formula	space group	system	observed	theory	result
GaSn3I5Cl4	P-3	-	-	DFT-r2SCAN	magnetization M 0.00 Bohr magnetons per atom
Li₂S₂SiTe	Cmc2₁, #36	-	-	the study of doping limits (r2SCAN, against HSE06's band edges)	p-type doping limit relative to the valence band maximum 0.81 eV; n-type doping limit below the conduction band minimum 0.71 eV; min(n-type doping limit below CBM, p-type doping limit above VBM) 0.71 eV
Ag₄CdGe₂HgS₈	P4̄, #81	-	-	DD-RSH-CAM with spin-orbit coupling	calculated VBM–CBM gap 2.16 eV
Cs₂K₄S₂Se(0001) surface	P3̄m1, #164	-	-	DFT-r2SCAN	ionization potential (semilocal DFT) 2.54 eV; EA (semi-local DFT) 0.07 eV
AlBe₅CuHgTe₈	P4̄2m, #111	-	-	DFT-HSE06	calculated VBM–CBM gap 2.03 eV
Al₁₄O₂₄Zn₃	I4̄m2, #119	-	-	DFT-HSE06	calculated direct band gap 5.26 eV; volumetric mass density 4.14 g/cm³; E_hull (compound itself excluded from the hull) 53 meV atom⁻¹
FeKO₂	P2₁3, #198	-	FeKO2 (Pbca): volume = 15.55 Å³/atom (diffraction)	DFT-PBEsol	mean atomic volume 16.2 A^3/atom
CsTa3SnSb2	C2/m	interstitial O	-	r2SCAN+rVV10	binding energy of a single interstitial O atom 2.22 eV; excess volume of the cell with one added O atom over the pristine cell 12.5 Å³; change in total cell magnetisation on addition of one oxygen atom 0.00 μ_B
BaSnZr₆	Cmcm, #63	-	-	DFT-r2SCAN	E_surf for the lowest-energy termination of the most easily formed face 0.21 J m⁻²; electron work function for the energetically most favorable surface orientation and termination 1.96 eV
stishovite (SiO2)	P42/mnm	-	bulk modulus = 316 GPa (stishovite, adiabatic)	DFT-r2SCAN	bulk modulus 310 GPa
Hf3SnO8	P-1	-	Hf3SnO8 (alloy, Pbcn): static permittivity = 13 (dielectric measurement)	DFT-r2SCAN	static relative permittivity 18.9
O₆Sr₂TiV	I4/mmm, #139	-	-	DFT-HSE06	mean atomic volume 11.6 A^3/atom
Sr4Hf5N9	P21/m	-	-	DFT-r2SCAN	bulk modulus 156 GPa
HgTe₇	P3₁21, #152	-	-	DFT-HSE06	calculated direct band gap 1.20 eV
AgS	Cmcm, #63	-	-	r2SCAN+rVV10	volumetric mass density 5.40 g/cm³; E_hull (compound itself excluded from the hull) 56 meV atom⁻¹; cohesive energy 3.17 eV per atom; DOS at the Fermi level 0.31 per eV per atom
C₃₇Si₃₅	P3m1, #156	-	-	DFT-HSE06	magnetization M 0.00 Bohr magnetons per atom